compound, symmetry, case, method, remark, highest zone-center phonon frequency [cm-1], lab value
CoZn2Al6, P-62m, -, PBEsol, without LO-TO splitting, 330, -
HgBe3S3Se, R3m, -, PBEsol, without LO-TO splitting, 638, -
ordered Mg0.5Zn0.5Te, Pmc21, -, r2SCAN, without LO-TO splitting, 260, -
YAP (YAlO3), -, "biaxial ε_∥ = -2.4%, (001) plane", r2SCAN, without LO-TO splitting, 783, -
Na2InRhCl6, R3, at the lattice parameters of Na2LiRhCl6, r2SCAN, without LO-TO splitting, 271, -
PdAu2Zn2, R-3m, "biaxial ε_∥ = -1%, (0001) plane", HSE06, without LO-TO splitting, 185, -
SrPdZnAl2, I4mm, -, r2SCAN, without LO-TO splitting, 272, -
FrCs3I4, Cmmm, -, PBEsol, without LO-TO splitting, 64, -
VWCo2Sb2, P-4m2, -, r2SCAN, without LO-TO splitting, 278, -
AlB2, P6/mmm, -, LDA, without LO-TO splitting, 1002, "highest zone-centre phonon = 980 cm⁻¹ (hexagonal AlB2-type, Raman scattering)"
ordered Cd0.75Zn0.25Te, Amm2, "+3% uniaxial deformation along [100], cell otherwise fixed", PBEsol, without LO-TO splitting, 160, -
MgZn3O4, P-43m, at 2 GPa, PBEsol, without LO-TO splitting, 542, -
Rb2AuCuSe2, C2/m, [001] axis strained uniaxially by +1%, r2SCAN, without LO-TO splitting, 308, -
La2InCuSi2, P-6m2, -, HSE06, without LO-TO splitting, 374, -
PbBr2, P3m1, -, LDA, without LO-TO splitting, 161, -
HfSn2, I4/mcm, -, PET-MAD-S 1.6 (machine-learned potential), without LO-TO splitting, 196, -
Cs2HgBr, Cmcm, -, r2SCAN, without LO-TO splitting, 80, -
WPdPt, Cmcm, +1.2% biaxial strain in the (100) plane, EAM (force field), without LO-TO splitting, 162, -
HfRhCuSi2, I-4m2, -, PBEsol, without LO-TO splitting, 537, -
Pb2CdSn2S5, R-3m, "biaxial ε_∥ = -0.75%, (0001) plane", r2SCAN, without LO-TO splitting, 245, -
Mg6Hf2ZrIn3, C2/m, P = 4 GPa, r2SCAN, without LO-TO splitting, 313, -
YPd2Al, P63/mmc, P = 9 GPa, CHGNet 0.3.0 (machine-learned potential), without LO-TO splitting, 229, -
Ba2SiO4, Fddd, at the lattice parameters of Sr2SiO4, PBEsol, without LO-TO splitting, 956, "unstrained Ba2SiO4 (Pnma): highest zone-centre phonon = 910 cm⁻¹ (powder, Raman)"
B2PSb, P-4m2, on the lattice of B2PAs, PBEsol, without LO-TO splitting, 801, -
chalcopyrite MgSiP2, -, [110] axis strained uniaxially by +2%, PBEsol, without LO-TO splitting, 480, -
SrCuSn, P63/mmc, -, HSE06, without LO-TO splitting, 193, -
CsRb3Se2, P-4m2, -, r2SCAN, without LO-TO splitting, 108, -
ZrS2, P63mc, +1% uniaxial strain along [11-20], PET-OMat-S+D3(BJ) (machine-learned potential), without LO-TO splitting, 345, "unstrained ZrS2 (1T trigonal (phase I), P-3m1): highest zone-centre phonon = 332.7 cm⁻¹ (powder, Raman scattering)"
In3Ga2P4Sb, R3m, "biaxial ε_∥ = +1.6%, (0001) plane", r2SCAN, without LO-TO splitting, 355, -
MgLaNi2P2, P-3m1, -1.5% biaxial (11-20) strain at constant perpendicular cell length, MACE-MPA-0 (machine-learned potential), without LO-TO splitting, 316, -
BaNiAs, P-6m2, -, PBEsol, without LO-TO splitting, 236, -
TiBiSe2, P-6m2, -, r2SCAN, without LO-TO splitting, 328, -